Computed values

Within WC, RuNiSi (F-43m) (on the lattice of CoNiSi) is found to have a net magnetic moment of 0.00 μB/atom. Within r2SCAN, TaNiSr2O6 (Fm-3m, cubic) is found to have a net magnetic moment of 0.10 μB/atom. Within PBE, TiNiO3 (R3c, rhombohedral) (+1% (0001) biaxial strain) is found to have a net magnetic moment of 0.00 μB/atom. In experiments on unstrained TiNiO3 (R-3), the saturation moment per atom is 0.446 μB (in a saturating field, 1.5 K, pulsed-field magnetisation). CoFeB2 (P2_1/m, monoclinic) (+0.8% (001) biaxial strain) was studied in PBE, where its net magnetic moment equals 0.26 μB/atom. Within PBE+U, pyrochlore Mn2Lu2O7 is found to have a net magnetic moment of 0.55 μB/atom. In the lab, Mn2Lu2O7 (Fd-3m) shows a saturation moment per atom of 0.4727 μB (powder, 5 K, magnetization versus field). FeCuI4 (Cm, monoclinic) (-3% (001) biaxial strain) was studied in LDA, where its net magnetic moment equals 0.65 μB/atom. Within revTPSS, Co5Ru3 (Pmm2, orthorhombic) (in the Fe3Co5 lattice) is found to have a net magnetic moment of 0.93 μB/atom. Fe5TiO8 (R-3m, rhombohedral) was studied in PBE+U, where its net magnetic moment equals 0.14 μB/atom. Within PBEsol, Bi2RuFeO6 (R3) (+2% biaxial strain in the (0001) plane) is found to have a net magnetic moment of 0.38 μB/atom. Within r²SCAN+rVV10, FeMnSeTe (Pmm2, orthorhombic) is found to have a net magnetic moment of 1.07 μB/atom. Co3Ca3B4O12 (R3, rhombohedral) was studied in r2SCAN, where its net magnetic moment equals 0.14 μB/atom. Within PBE, Mn3Sn (P63/mmc) is found to have a net magnetic moment of 1.26 μB/atom. Within revTPSS, Fe2PBr (R-3m, rhombohedral) is found to have a net magnetic moment of 0.49 μB/atom. Within PBEsol, Ni2CoCu (F-43m, cubic) is found to have a net magnetic moment of 0.65 μB/atom. Cr2ZrHf2N5 (R3m, rhombohedral) (+0.5% (0001) biaxial strain) was studied in PBEsol, where its net magnetic moment equals 0.47 μB/atom. Within PBEsol, Bi3Eu (P4/mmm, tetragonal) is found to have a net magnetic moment of 0.00 μB/atom. Co2Ru (Fm-3m, cubic) was studied in PBE, where its net magnetic moment equals 0.76 μB/atom. Within HSE06, a two-dimensional (2D) nanosheet of GaCrS2I2 is found to have a net magnetic moment of 0.50 μB/atom. Fe3NiB2 (Fmm2) (-1% biaxial strain in the (001) plane) was studied in PBEsol, where its net magnetic moment equals 0.90 μB/atom. Within PBEsol, MnFePdNi5 (P4/mmm) (remark: doubtful) is found to have a net magnetic moment of 0.59 μB/atom. Mn3MgTe4 (P-4m2, tetragonal) was studied in LDA, where its net magnetic moment equals 0.00 μB/atom. Cu5Pd5EuK (Cmm2, orthorhombic) was studied in PBEsol, where its net magnetic moment equals 0.55 μB/atom. Cr2OSeI2 (Pmm2, orthorhombic) was studied in LDA, where its net magnetic moment equals 1.00 μB/atom. Within PBE, CrVCoC2 (Pnnm, orthorhombic) is found to have a net magnetic moment of 0.00 μB/atom.